Task: estimate the PET-OMat-S (machine-learned potential) result for GaNi2Y2 [Immm, #71] ((001) in-plane biaxial strain of +0.75%).
Answer: mean atomic volume 18.7 Å³/atom

Task: estimate the CHGNet 0.3.0 (machine-learned potential) result for Na3TeF [Pm-3m, #221].
Answer: mean atomic volume 20.5 Å³/atom

Q: What does PET-OMat-S (machine-learned potential) give for AlZnNiLa [R3m, #160]?
A: The mean atomic volume is 20.0 Å³/atom.

Task: estimate the rVV10 result for Sn2HfTe6 [C2/m].
Answer: mean atomic volume 32.8 Å³/atom

Task: estimate the HSE result for ScBaSiF [P4/nmm, #129] ((100) in-plane biaxial strain of -0.75%).
Answer: mean atomic volume 24.9 Å³/atom

Task: estimate the r²SCAN result for YRbSe2 [R-3m, #166].
Answer: mean atomic volume 30.7 Å³/atom

Task: estimate the r²SCAN+D3(BJ) result for ordered In0.25Ga0.75Te0.75S0.25 [P3m1, #156] ((0001) in-plane biaxial strain of +2%).
Answer: mean atomic volume 30.3 Å³/atom

Task: estimate the r²SCAN result for SnPSe [Immm].
Answer: mean atomic volume 28.6 Å³/atom

Task: estimate the MS-B86bl result for RhZr2Mg [P4mm, #99] (uniaxially strained by +1.5% along [110]).
Answer: mean atomic volume 19.9 Å³/atom

Q: What does HSE give for cubic NbBaO3?
A: The mean atomic volume is 13.6 Å³/atom.
In the lab, NbBaO3 (Pm-3m) shows a volume of 13.18 Å³/atom (diffraction).

Task: estimate the r²SCAN+SOC result for AuKCsAs [Ama2, #40].
Answer: mean atomic volume 33.7 Å³/atom

Q: What does Tersoff (force field) give for GeSi5 [P3m1, #156] (1 GPa)?
A: The mean atomic volume is 20.2 Å³/atom.

Task: estimate the GFN1-xTB (tight binding) result for Pb3SnTe4 [Cmmm].
Answer: mean atomic volume 28.9 Å³/atom

Q: What does HSE give for TaHf3CN3 [Pm-3m, #221]?
A: The mean atomic volume is 11.5 Å³/atom.

Task: estimate the r²SCAN result for AgAs3 [R-3m, #166].
Answer: mean atomic volume 19.6 Å³/atom

Task: estimate the HSE result for PtCsRbF6 [P312, #149].
Answer: mean atomic volume 23.2 Å³/atom

Q: What does PET-OMat-S (machine-learned potential) give for CuAuBa [P-6m2, #187]?
A: The mean atomic volume is 27.2 Å³/atom.

Q: What does GGA-PBEsol give for AlLi2O2F [P-3m1, #164]?
A: The mean atomic volume is 8.0 Å³/atom.

Q: What does LDA give for rutile SnO2 [P42/mnm]?
A: The mean atomic volume is 11.7 Å³/atom.
As measured, SnO2 (P42/mnm) has a volume of 11.91 Å³/atom (diffraction).

Task: estimate the OFR2 result for AgLuFr2I5Br [I4mm, #107].
Answer: mean atomic volume 40.1 Å³/atom

Task: estimate the rVV10 result for ordered Ga2Se1.5Te1.5 [Cm, #8] (remark: doubtful: it relaxed to a cell whose proportions differ from the given one's by over 8%).
Answer: mean atomic volume 28.0 Å³/atom

Task: estimate the LDA result for aluminum nitride [Fm-3m, #225].
Answer: mean atomic volume 8.1 Å³/atom
Experiment gives AlN (P63mc) a volume of 10.43 Å³/atom (diffraction).

Q: What does GGA-PBEsol give for antifluorite dicalcium silicide (uniaxially strained by +3% along [001])?
A: The mean atomic volume is 30.3 Å³/atom.

Q: What does r²SCAN+rVV10 give for Ruddlesden-Popper strontium orthotitanate [I4/mmm, #139]?
A: The mean atomic volume is 13.5 Å³/atom.
Measurements on Sr2TiO4 (I4/mmm) find a volume of 13.58 Å³/atom (diffraction).